Simulation summary

Within DFT (PBEsol), Li_Fe in bcc Fe (with 3.12% lithium) is found to have a N(E) within ~0.4 eV of EF of 0.964 states/eV per atom, a spin polarization near EF of 26.06 %, a cell spin magnetic moment of 66.47 μ_B and a maximum site-projected spin moment of 2.215 μ_B. Within r2SCAN+SOC, CuInO2(11-20) surface [P3m1] (6.9 Å thin film) (remark: doubtful: it includes the strain energy of another functional's geometry) is found to have a γ_surf of 0.70 J/m2. Ga5AlSbP5 [Cm] was studied in PBE+D3(BJ), where its reciprocal of the direction-averaged inverse hole effective mass equals 0.185 m_0. Within rev-vdW-DF2, an atomically thin sheet of graphite (C) [P63/mmc] (5-layer) (remark: doubtful) is found to have an electron work function of 4.49 eV. As measured, C (P63/mmc) has a work function of 4.8 eV (film, 7 layers, Kelvin probe force microscopy in ultra-high vacuum). The (110) surface of Na2BrCl [P4/mmm] (8.7 Å film) was studied in DFT (PBEsol), where its ionization potential equals 6.55 eV. Within HSE06@PBE, the (010) surface of GeSi2N4 [P21/m] (4.4 Å film) is found to have a computed Eg of 1.91 eV. Ge5HfN8 [Pm] was studied in DFT (PBE), where its cell parameter a equals 8.204 Å, its lattice parameter b equals 3.168 Å and its c-axis lattice parameter equals 8.239 Å. Within rSCAN, an atomically thin sheet of ordered MoTe0.5Se1.5 (remark: doubtful: it includes the strain energy of another functional's geometry) is found to have a ΔE_mix vs. isostructural 2D MoTe2 and 2D MoSe2 of -19.51 meV atom⁻¹. Al_Sb^{0} in In2AlSbAs2 [P3m1] (24-atom supercell, elemental reference states) was studied in PET-OMat-S (machine-learned potential), where its ΔEf equals 1.11 eV. Within SevenNet-l3i5 (machine-learned potential), CoNiGeSi(010) surface [Pmc21] (5.7 Å thin film) is found to have a γ_surf of 1.69 J/m2. Within DFT (PBEsol), Ba_La in LaRu3Si2 [P6/mmm] (1 out of 9) (remark: doubtful) is found to have a substitution energy E_sub of 2.12 eV. ordered Sc0.75Al0.25N [P2/c] was studied in DFT (r2SCAN), where its ρ equals 4.221 g/cm³, its nearest-neighbor distance averaged over all atoms equals 2.163 Å, its cell parameter a equals 5.388 Å, its lattice parameter b equals 6.248 Å, its c-axis lattice parameter equals 5.397 Å and its β (conventional cell) equals 109.3 °. Within AM05, CuPt-ordered Ga2AsSb [R3m] (remark: doubtful: it includes the strain energy of another functional's geometry) is found to have a ΔEf of -0.19 eV per atom. ordered W0.75Mo0.25Si2 [P2/m] was studied in DFT (PBEsol), where its N(E) within ~0.4 eV of EF equals 0.127 states/eV per atom. Within DFT (PBEsol), the (001) surface of TiO2(B) [C2/m] (12.5 Å film) is found to have an ionization potential of 6.95 eV. As measured, TiO2 (P42/mnm) has an ionisation energy of 7.57 eV (single crystal, (001) face, UPS work function plus XPS valence-band edge). Within PET-MAD-S 1.6 (machine-learned potential), the (010) surface of Nb2AsP [Imm2] (3.4 Å film) is found to have a γ_surf of 1.96 J/m2. Within LAK, YAu4Ag [F-43m] is found to have a N(E) within ~0.4 eV of EF of 0.467 states/eV per atom. Within PBE+D3(BJ), a neutral I-on-Li antisite in LiGaAsI [R3m] (28-atom cell, from the pure elements) (remark: doubtful: it includes the strain energy of another functional's geometry) is found to have a ΔEf of 1.26 eV. Within MACE-MPA-0 (machine-learned potential), V_O^{0} (next to 2 Zr) in Ba2ZrTiO6 [P4mm] (40-atom supercell, elemental reference states) is found to have a ΔEf of 5.68 eV. Within rev-vdW-DF2, an atomically thin sheet of GeSb2Te4 [R3m] (1-layer slab) (remark: doubtful) is found to have an electron affinity of 4.94 eV. Within DFT (PBE), a neutral Sb-on-Au antisite (next to 9 Au and 3 Sb) in Au5Sb [R32] (24-atom cell, Sb-rich) (remark: doubtful: it includes the strain energy of another functional's geometry) is found to have a ΔEf of 1.29 eV. Within DFT (PBE), In2Al2SbPAs2 [Pm] is found to have an isotropic aggregate VP of 4.615 km/s, a polycrystalline transverse sound velocity of 2.609 km/s and a Debye temperature ΘD from the average sound velocity of 287.7 K. CaBe2As2(11-20) surface [P-3m1] (9.5 Å thin film) was studied in hybrid DFT (HSE06), where its electron affinity equals 2.71 eV. hcp Zn(10-10) surface [P63/mmc] (11.5 Å thin film) was studied in DFT (PBE), where its electron work function equals 4.23 eV. In experiments on Zn (hcp, P63/mmc), the work function is 4.33 eV (photoelectric). Mn_Fe in B2 FeRh (with 25% manganese) was studied in revTPSS, where its N(E) within ~0.4 eV of EF equals 0.739 states/eV per atom, its spin polarization near EF equals -34.92 %, its cell spin magnetic moment equals 17.86 μ_B and its maximum site-projected spin moment equals 3.797 μ_B. Within DFT (PBE), Te_Sb in In3AsSb2 [Cm] ((001)-oriented, in-plane biaxial strain of +2.25%, 1 of 10 sites doped) (remark: doubtful: it includes the strain energy of another functional's geometry) is found to have a substitution energy E_sub of -0.58 eV. Within PET-OMAD-S (machine-learned potential), H_i^{0} in NbMo3S8 [P-6m2] (36-atom supercell, elemental reference states) (remark: doubtful: it includes the strain energy of another functional's geometry) is found to have a ΔEf of 0.82 eV. Within r2SCAN+rVV10, an atomically thin sheet of W3NbSe2Te6 [Pm] (1-layer slab) is found to have a N(E) within ~0.2 eV of EF of 0.229 states/eV per atom. Within PET-OMat-S (machine-learned potential), CuPt-ordered Ga0.5Al0.5As(11-20) surface (6.1 Å thin film) is found to have a γ_surf of 0.67 J/m2. Pb_Ge (site 1 of 3) in ordered Sn0.5Ge0.5 [P3m1] (1 out of 12) was studied in DFT (PBE) (remark: doubtful: it includes the strain energy of another functional's geometry), where its substitution energy E_sub equals 0.44 eV. Within PET-MAD-S 1.6 (machine-learned potential), Pt_Si^{0} in HfPtSi [Pnma] (24-atom supercell, elemental reference states) is found to have a ΔEf of 0.55 eV. Ga2AlAsSb2(100) surface [Imm2] (6.4 Å thin film) was studied in SCAN, where its ionization potential equals 4.87 eV.